First-principles data

tetragonal FeCl2 (P42/mnm), -2.4% biaxial (001) strain at constant perpendicular cell length by PBE (remark: not the ground state) → mean distance to the closest neighbouring atom 2.433 angstrom, shortest Cl–X distance (X in the first shell) 2.433 angstrom, maximum distance from Cl to its first-shell neighbors 2.454 angstrom
orthorhombic Sc2Co2Ni (Cmce) by PBE → lattice parameter a 4.797 angstrom, lattice parameter b 8.786 angstrom, c-axis length 7.169 angstrom
ZrSSe, two-dimensional crystal by HSE06 → computed minimum vertical band gap 1.370 eV
hexagonal WMoCo3Ru3 (P-6m2), 5 GPa by PBE → atomic volume 12.8 Å³ per atom
orthorhombic Co3Ni2Si10 (Immm) by PBE → lattice parameter a 3.794 angstrom, lattice parameter b 5.380 angstrom, c-axis length 19.03 angstrom, density 4.915 g/cc, mean distance to the closest neighbouring atom 2.303 angstrom, shortest Ni–X distance (X in the first shell) 2.327 angstrom
orthorhombic CSi7 (Amm2) by GFN1-xTB (tight binding) → atomic volume 19.1 Å³ per atom
NiAs-type NiTe (P63/mmc) by PET-OMat-S (machine-learned potential) (remark: without LO-TO splitting) → highest-frequency Γ mode without LO–TO splitting 192 cm^-1
beta-P4S5, uniaxial strain ∥ [001]: -0.75% by r2SCAN+D3(BJ) → lattice parameter a 6.349 angstrom, lattice parameter b 10.88 angstrom, c-axis length 6.548 angstrom, density 2.313 g/cc, mean distance to the closest neighbouring atom 2.107 angstrom, shortest S–X distance (X in the first shell) 2.101 angstrom [experiment: unstrained P4S5 (β, P21/m): density = 2.26 g/cm³ (single crystal, X-ray density, X-ray diffraction)]
WMoN2 (P-3m1) by PET-OMat-S (machine-learned potential) → lowest Γ-point phonon frequency excluding acoustic modes (imaginary reported as negative) 131.8 cm^-1
orthorhombic Cs2FeS2 (Ibam) by PET-OMat-S (machine-learned potential) → bulk modulus B0 17 GPa
monoclinic ordered Zn0.5Cd0.5S0.5Se0.5 (Pm), uniaxial strain ∥ [010]: +1% by r2SCAN → atomic volume 24.1 Å³ per atom
monoclinic ordered Si0.1Ge0.9 (Cm) by PBE → formation energy per atom 0.01 eV/atom
cubic Cs3YBr6 (Fm-3m) by LDA → atomic volume 42.0 Å³ per atom
monoclinic ordered Sn0.625Ge0.375 (Cm), uniaxial strain ∥ [010]: +2% by PBEsol → atomic volume 30.2 Å³ per atom
orthorhombic tridymite (SiO2) (C2221) by PBE → atomic volume 15.7 Å³ per atom [experiment: volume = 15.08 Å³/atom (diffraction)]
trigonal ordered In0.5Ga0.5P0.5As0.5 (P3m1), +3.6% [1-100]/[11-20] shear strain by PBE → strain energy 3.109 meV atom⁻¹, shearing stress (τ) 1.132 GPa